Q: What does HSE06 give for sodium orthothioborate (Na3BS3) [C2/c, no. 15]?
A: The calculated least direct gap is 3.77 eV.

Task: estimate the r2SCAN+U result for SrNb2V2O11 [Cm, no. 8].
Answer: calculated least direct gap 2.74 eV and calculated band gap with spin-orbit coupling 2.73 eV
Experiment gives it a band gap of 2.01 eV (powder, UV-vis diffuse reflectance).

Task: estimate the HSE06 result for Na5SbO5 [C2/m, no. 12].
Answer: calculated least direct gap 3.63 eV

Task: estimate the HSE06 result for Cu2CdSnTe2Se2 [C2, no. 5].
Answer: calculated least direct gap 0.70 eV

Q: What does HSE06 give for MgZn2Se3 [Cc, no. 9]?
A: The calculated least direct gap is 2.79 eV.

Task: estimate the HSE06 result for NaAlF4 [Cmcm].
Answer: calculated least direct gap 9.27 eV

Task: estimate the HSE06 result for Ba3SrTa2O9 [P63/mmc, no. 194].
Answer: calculated least direct gap 5.55 eV, calculated band gap with spin-orbit coupling 5.51 eV, density 6.69 g/cm³ and energy above competing phases 18 meV/atom

Q: What does HSE06 give for NaMgBO3 [C2/c, no. 15]?
A: The calculated least direct gap is 5.66 eV.

Q: What does r2SCANh give for Ba2CaTeO6 [Fm-3m]?
A: The calculated least direct gap is 5.22 eV, the calculated band gap with spin-orbit coupling is 5.22 eV, the density is 6.06 g/cm³ and the energy above competing phases is -95 meV/atom.
As measured, Ba2CaTeO6 (Fm-3m) has a density of 6.04 g/cm³ (perovskite-type, X-ray density).

Q: What does r2SCAN+rVV10 give for Na2In2GeS6 [Cc, no. 9]?
A: The calculated least direct gap is 2.71 eV.
As measured, it has a band gap of 3.17 eV (powder, 298 K, UV-vis diffuse reflectance).

Q: What does HSE06 give for Bi2SnTe4 [R-3m, no. 166]?
A: The calculated least direct gap is 0.67 eV.

Task: estimate the HSE06 result for orthorhombic gadolinium aluminate.
Answer: calculated least direct gap 6.83 eV and calculated band gap with spin-orbit coupling 6.63 eV
As measured, GdAlO3 (Pnma) has an optical gap of 7.08 eV (host exciton energy).

Task: estimate the HSE06+D3 result for CuP2 [P21/c].
Answer: calculated least direct gap 1.57 eV, density 4.52 g/cm³ and energy above competing phases -52 meV/atom
When it is measured, the density is 4.2 g/cm³.

Task: estimate the HSE06 result for BaCaGe [Pnma, no. 62].
Answer: calculated least direct gap 0.67 eV

Q: What does r2SCANh give for ZnBeO2 [I-42d, no. 122]?
A: The calculated least direct gap is 4.34 eV, the density is 4.96 g/cm³ and the energy above competing phases is 46 meV/atom.

Task: estimate the HSE06 result for InGa2AlO6 [P-1].
Answer: calculated least direct gap 4.18 eV

Task: estimate the HSE06 result for Rb2Zn2O3 [C2/m, no. 12].
Answer: calculated least direct gap 3.07 eV

Task: estimate the HSE06 result for erbium monosilicate (Er2SiO5) [P21/c, no. 14] (remark: 4f levels left out).
Answer: calculated least direct gap 6.73 eV and calculated band gap with spin-orbit coupling 6.51 eV

Task: estimate the r2SCANh result for sodium azide (NaN3) [R-3m, no. 166].
Answer: calculated least direct gap 5.74 eV, density 1.88 g/cm³ and energy above competing phases -42 meV/atom
Experimentally, it has a density of 1.85 g/cm³ (298 K).

Task: estimate the r2SCAN result for BaZnAsF [P4/nmm, no. 129].
Answer: calculated least direct gap 0.59 eV

Q: What does HSE06 give for K4OsO6 [R-3c, no. 167]?
A: The calculated least direct gap is 2.81 eV.

Task: estimate the HSE06 result for Y3InS6 [Cmc21].
Answer: calculated least direct gap 3.17 eV and calculated band gap with spin-orbit coupling 3.02 eV

Task: estimate the HSE06 result for geikielite (magnesium metatitanate).
Answer: calculated least direct gap 5.39 eV and density 3.92 g/cm³
When it is measured, the band gap is 3.7 eV (geikielite) and the density is 4 g/cm³ (hexagonal, approximate).

Task: estimate the HSE06 result for Ca3ZnTe4 [P-43m, no. 215].
Answer: calculated least direct gap 2.65 eV